Computed values

## Ga4InN5 (R-3m)
PBEsol results
volume: 10.0 Å³ per atom

## cuprite-type silver oxide
PBE results
remark: without LO-TO splitting
highest zone-center phonon: 514 cm⁻¹
experiment: highest zone-centre phonon = 540 cm⁻¹ (powder, 300 K, far-infrared absorption)

## strontium magnesium titanium oxide Sr4MgTi3O10 (I4/mmm)
PBE results
remark: doubtful: it includes the strain energy of another functional's geometry
energy relative to the Cm structure: 109.8 meV/atom

## TiC (titanium carbide) (Fm-3m), in the HfC lattice
PBE results
density of states within about 0.2 eV of the Fermi level: 0.173 states/eV per atom
mean Fermi velocity: 5.351 10⁵ m/s
shear modulus (Hill average): 95.48 GPa
Young's modulus (Hill average): 219.4 GPa
elastic constant C11: 177.3 GPa
elastic constant C12: 67.46 GPa
experiment: unstrained TiC (cubic, Fm-3m): shear modulus = 182 GPa (polycrystal, 293 K); unstrained TiC (fcc, Fm-3m): Young's modulus = 450 GPa

## indium silver oxide InAg7O4 (C2/m)
PBE results
volume: 19.3 Å³ per atom

## LaGaSc2O6 (R3)
MACE-MPA-0+D3(BJ) (machine-learned potential) results
shear modulus (Hill average): 66.63 GPa
Young's modulus (Hill average): 175.0 GPa
elastic constant C11: 280.2 GPa
elastic constant C12: 139.1 GPa
elastic constant C13: 95.10 GPa
elastic constant C33: 213.9 GPa

## ZrVS4 (P-3m1)
PBE+D3(BJ) results
volume: 19.0 Å³ per atom

## Bi2SbTe3 (P-3m1), (0001) biaxial strain, ε = -0.8%
r2SCAN+rVV10 results
density of states within about 0.2 eV of the Fermi level: 0.635 states/eV per atom

## AlBN2 (P3m1)
vdW-DF results
volume: 8.5 Å³ per atom

## Hf2O8PbSi (I-4m2)
mBJ results
calculated smallest direct gap: 3.180 eV

## NbMoRu6 (P-6m2)
PBEsol results
volume: 14.0 Å³ per atom

## magnesium zinc oxide MgZn2O3 (Cm), (010) biaxial strain, ε = +2%
rigid-ion Morse (force field) results
volume: 12.0 Å³ per atom

## C15 MgZn2
r2SCAN results
volume: 16.0 Å³ per atom
experiment: MgZn2 (P63/mmc): volume = 16.23 Å³/atom (diffraction)

## PtCu2Al intermetallic (R-3m)
PET-OMat-S (machine-learned potential) results
formation energy: -0.45 eV per atom

## yttrium scandium indium nitride YSc2In2N5 (R3m), (0001) biaxial strain, ε = +3%
mBJ results
calculated band gap: 2.18 eV

## ordered Ga0.5Al0.5Sb (R3m), applied [1-100]–[11-20] shear of +3.38%
PBEsol results
remark: without LO-TO splitting
highest zone-center phonon: 317 cm⁻¹

## face-centered cubic niobium
PW91 results
remark: doubtful: the cell is unstable against strain in DFT
elastic constant C11: -16.44 GPa
elastic constant C12: 253.9 GPa
elastic constant C44: -55.92 GPa

## lutetium scandium aluminum oxide Lu2ScAlO6 (P-6m2)
MACE-MPA-0 (machine-learned potential) results
formation energy: -3.60 eV per atom

## Hf2VN3 (P-3m1)
PET-MAD-S 1.6 (machine-learned potential) results
shear modulus (Hill average): 141.1 GPa
Young's modulus (Hill average): 355.9 GPa
elastic constant C11: 417.1 GPa
elastic constant C12: 153.5 GPa
elastic constant C13: 168.0 GPa
elastic constant C33: 418.9 GPa

## BaO6RuSrTi (F-43m)
HSEsol results
magnetic moment: 0.20 μB per atom

## barium zirconium osmium oxide Ba2ZrOsO6 (Fm-3m), pressurized to 1.5 GPa
LAK results
calculated band gap: 0.00 eV

## Cd6S5Te (P3m1)
revPBE results
remark: doubtful: so small a gap may close between the k-points
calculated band gap: 0.02 eV

## ordered Hf0.2Zr0.4Ti0.4N (R3m), (0001) biaxial strain, ε = +1.5%
LAK results
density of states within about 0.2 eV of the Fermi level: 0.375 states/eV per atom

## Ba2CrOF6 (Cc)
PBE+U results
lattice constant a: 11.55 Å
lattice constant b: 9.396 Å
lattice constant c: 7.080 Å
β of the conventional cell: 125.3 °